First-principles data

orthorhombic SrCa2S3 [No. 71]
functional: r2SCAN shifted to the HSE06 gap
zero-frequency electronic refractive index: 2.10
ion-clamped dielectric constant: 4.43
n at 589 nm: 2.18
birefringence in the long-wavelength limit: 0.002
optical anisotropy Δn (589 nm): 0.003
constringence: 19

tetragonal K3CoBr5 [No. 140]
functional: r2SCAN+U+rVV10 shifted to the HSE06 gap
zero-frequency electronic refractive index: 1.72
ion-clamped dielectric constant: 2.96
n at 589 nm: 1.75
birefringence in the long-wavelength limit: 0.016
optical anisotropy Δn (589 nm): 0.018
constringence: 31

monoclinic LiGe2O2(AsO4) [No. 15]
functional: r2SCAN shifted to the HSE06 gap
zero-frequency electronic refractive index: 1.88
ion-clamped dielectric constant: 3.52
n at 589 nm: 1.91
birefringence in the long-wavelength limit: 0.128
optical anisotropy Δn (589 nm): 0.143
constringence: 36

monoclinic Tl3SBr [No. 12]
functional: r2SCAN+rVV10 shifted to the HSE06 gap
zero-frequency electronic refractive index: 2.93
ion-clamped dielectric constant: 8.60
n at 589 nm: 3.57
birefringence in the long-wavelength limit: 0.286
optical anisotropy Δn (589 nm): 0.601
energy at which direct absorption first reaches 1 per micrometre: 1.54 eV

Ca2Zn2Sb3 [C2/m]
functional: r2SCAN+rVV10 shifted to the HSE06 gap
zero-frequency electronic refractive index: 3.81
ion-clamped dielectric constant: 14.5
n at 589 nm: 4.15
birefringence in the long-wavelength limit: 0.421
optical anisotropy Δn (589 nm): 0.748
energy at which direct absorption first reaches 1 per micrometre: 0.89 eV

PmCl3 [P63/mmc]
functional: r2SCAN+rVV10 shifted to the HSE06 gap
zero-frequency electronic refractive index: 1.73
ion-clamped dielectric constant: 3.00
n at 589 nm: 1.76
birefringence in the long-wavelength limit: 0.140
optical anisotropy Δn (589 nm): 0.153
constringence: 35

Rb3K5Br8 [R-3m]
functional: r2SCAN+rVV10 shifted to the HSE06 gap
zero-frequency electronic refractive index: 1.61
ion-clamped dielectric constant: 2.58
n at 589 nm: 1.63
birefringence in the long-wavelength limit: 0.000
optical anisotropy Δn (589 nm): 0.000
constringence: 39

Zn2VO4 [P4122]
functional: r2SCAN+U shifted to the HSE06 gap
zero-frequency electronic refractive index: 2.16
ion-clamped dielectric constant: 4.67
n at 589 nm: 2.25
birefringence in the long-wavelength limit: 0.067
optical anisotropy Δn (589 nm): 0.090
constringence: 14

monoclinic ordered K1.5Li0.5NpSe3 [No. 12]
functional: r2SCAN+rVV10 shifted to the HSE06 gap
zero-frequency electronic refractive index: 2.28
ion-clamped dielectric constant: 5.21
n at 589 nm: 2.48
birefringence in the long-wavelength limit: 0.176
optical anisotropy Δn (589 nm): 0.301
energy at which direct absorption first reaches 1 per micrometre: 2.34 eV

tetragonal TlBi4F13 [No. 82]
functional: r2SCAN shifted to the HSE06 gap + spin-orbit coupling
zero-frequency electronic refractive index: 1.85
ion-clamped dielectric constant: 3.44
n at 589 nm: 1.89
birefringence in the long-wavelength limit: 0.006
optical anisotropy Δn (589 nm): 0.008
constringence: 31

WS2 [P-6m2]
functional: r2SCAN+rVV10 shifted to the HSE06 gap
zero-frequency electronic refractive index: 3.13
ion-clamped dielectric constant: 9.80
n at 589 nm: 3.62
birefringence in the long-wavelength limit: 0.733
optical anisotropy Δn (589 nm): 1.242
energy at which direct absorption first reaches 1 per micrometre: 2.31 eV
experiment: WS2 (3R, R3m): electronic permittivity 6.8 (along c, from reflectance at 0.83 um, at liquid-nitrogen temperature); WS2 (P63/mmc): refractive index 3.75 (at 1550 nm, in the basal plane, spectroscopic ellipsometry), size of the birefringence 1.31 (roughly, optically negative, for light of 1,550 nm, by spectroscopic ellipsometry, on exfoliated multilayer flakes)

CaTi3(BO3)4 [C2]
functional: r2SCAN+U shifted to the HSE06 gap
zero-frequency electronic refractive index: 1.96
ion-clamped dielectric constant: 3.86
n at 589 nm: 1.84
birefringence in the long-wavelength limit: 0.073
optical anisotropy Δn (589 nm): 0.194
energy at which direct absorption first reaches 1 per micrometre: 1.57 eV